First-principles data

PET-MAD-S 1.6 (machine-learned potential) predicts that a neutral missing titanium atom (V_{Ti}) in TaTiSi2 in P-6m2 (vs. pure elements, 36 atoms/cell) has a formation energy of 2.81 eV.

PBE predicts that hexagonal close-packed Ru has a lattice constant a of 2.720 Å, a unit-cell edge length c of 4.295 Å, a density of 12.20 g/cm^3, a mean distance to the closest neighbouring atom of 2.660 Å and a minimum distance between any two atoms of 2.660 Å. Measurements on it find a = 2.71, c = 4.28 Å (hcp, 298 K) and a density of 12.36 g/cm³ (298 K, X-ray).

r2SCAN+rVV10 gives neutral carbon at an interstitial site (C_{i}) in Rh2Sr in Fd-3m (periodic cell with 24 atoms) an average DOS within approximately ±0.4 eV of the Fermi level of 0.890 states/eV per atom.

LDA gives a (100)-oriented surface of InSc2N3 in C2/m (14.2 Å thick layer) a mean distance to the closest neighbouring atom of 2.174 Å, a slab thickness between the outermost nuclei of 12.63 Å and a minimum distance between any two atoms of 2.098 Å.

PBE predicts that bcc Cr (remark: doubtful) has an average DOS within approximately ±0.4 eV of the Fermi level of 0.768 states/eV per atom, a Drude plasma energy ħω_p averaged over directions of 7.075 eV and a mean ρ_0 × λ over crystal directions of 5.930 10⁻¹⁶ Ω m².

LDA predicts that a (001)-oriented film of ZnLi (thickness ≈ 7 Å, Ag substituted for the outermost Li) (remark: doubtful) has an average DOS within approximately ±0.2 eV of the Fermi level of 0.385 states/eV per atom.

PBE gives AlNaSi in Cmme (with -1% equibiaxial strain applied parallel to (110)) a lattice constant a of 5.787 Å, a b of 5.890 Å and a unit-cell edge length c of 7.275 Å.

PBE+D3(BJ) predicts that Sr2NF in R-3m has an effective mass of electrons of 0.33 mₑ.

PBE gives a (110)-oriented surface of BiAgO2 in Pmc21 (3.5 Å thick layer) a mean distance to the closest neighbouring atom of 2.113 Å, a slab thickness between the outermost nuclei of 2.288 Å and a minimum distance between any two atoms of 2.033 Å.

PBEsol predicts that Sc2Pb4NbBiO12 in Pmm2 has a formation enthalpy of -2.02 eV/atom.

r2SCAN gives AuCoTh in P63/mmc an average volume per atom of 21.3 Å^3/atom.

PBEsol+D3 predicts that a nanosheet of BiSb3S3Te3 in Cm (2L) (remark: doubtful) has a valence band maximum below the vacuum level of 4.97 eV.

HSE06@PBE gives SnF2 in P41212 a calculated min. direct gap of 4.887 eV.

PET-OMat-S (machine-learned potential) predicts that HfTi3 in Imm2 has an alloy formation energy referenced to the P63/mmc phases of hafnium and titanium of 36.12 meV/atom.

r2SCAN predicts that elpasolite CoNaRb2F6 has a magnetic moment per atom of 0.40 μB per atom.

r2SCAN gives a neutral missing tungsten atom (V_{W}) (site 1 of 2) in ReMoW2S8 in Pmm2 (periodic cell with 24 atoms) (remark: doubtful) an average DOS within approximately ±0.4 eV of the Fermi level of 0.517 states/eV per atom.

LDA predicts that a (110)-oriented film of RuAl (~8 Å thick) has a lattice constant a of 2.956 Å, a b of 4.180 Å, a mean distance to the closest neighbouring atom of 2.545 Å and a distance between the outermost atomic planes of 6.264 Å.

r2SCAN predicts that a (100)-oriented surface of CdTi in P4/nmm (8.6 Å thick layer) has a WF of 3.85 eV.

r2SCAN gives TlBS3 in P21/c an average volume per atom of 22.0 Å^3/atom. Experimentally, it has a volume of 21.44 Å³/atom (diffraction).

PBEsol predicts that a neutral selenium-on-germanium antisite defect (Se_{Ge}) in a sheet of GeSSe (supercell of 36 atoms at an in-plane biaxial strain of -1%) has a distance between the outermost atomic planes of 2.998 Å, an average outward movement of the atoms coordinating the defect site of 0.073 Å and a largest host-atom relaxation distance of 0.107 Å.

PBE gives InB2N3 in Cmc21 (remark: doubtful: it includes the strain energy of another functional's geometry) a mixing energy relative to InN and BN in the P63mc structure of 282.1 meV/atom.

rSCAN gives the (111) surface of antifluorite Mg2Ge in Fm-3m (7.3 Å film) a calculated min. direct gap of 1.148 eV. Measurements on bulk Mg2Ge (Fm-3m) find a smallest direct gap of 1.64 eV.

PBEsol predicts that a (10-10)-oriented surface of FeCo in R-3m (5.0 Å thick layer) has a mean distance to the closest neighbouring atom of 2.389 Å, a slab thickness between the outermost nuclei of 4.191 Å and a minimum distance between any two atoms of 2.360 Å.

CHGNet 0.3.0 (machine-learned potential) gives the (11-20) surface of Sr2NI in R-3m (5.9 Å film) a surface energy of 0.38 J/m^2.

PBE predicts that the (11-20) surface of wurtzite InSb in P63mc (9.4 Å film) has a valence band maximum below the vacuum level of 4.77 eV. Measurements on InSb (F-43m) find an ionisation energy of 4.8 eV (sum of gap and electron affinity).

optB88-vdW predicts that WZrC2 in P-6m2 (remark: doubtful: it includes the strain energy of another functional's geometry) has a formation enthalpy of -0.19 eV/atom.

PBEsol predicts that Al3CoRhRu in Amm2 has a calculated bandgap energy of 0.00 eV.

r2SCAN gives a (10-11)-oriented surface of alpha-Zr (14.8 Å thick layer) a WF of 3.84 eV. In the lab, Zr (P63/mmc) shows a work function of 4.05 eV (thermionic).

LDA gives CuI in P3m1 an effective mass of electrons of 0.19 mₑ. Experiment gives CuI (cubic (Td)) an electron mass of 0.3 m_e (single crystal).

PBE predicts that a (11-20)-oriented surface of AlGaIn2Sb4 in R3m (4.6 Å thick layer) has a mean distance to the closest neighbouring atom of 2.718 Å, a slab thickness between the outermost nuclei of 3.122 Å and a minimum distance between any two atoms of 2.645 Å.

PBE predicts that a (11-20)-oriented surface of PdCo in R-3m (6.7 Å thick layer) has a magnetic moment per atom of 1.11 μB per atom.

r2SCAN gives TaHfSi in Ima2 a calculated bandgap energy of 0.00 eV.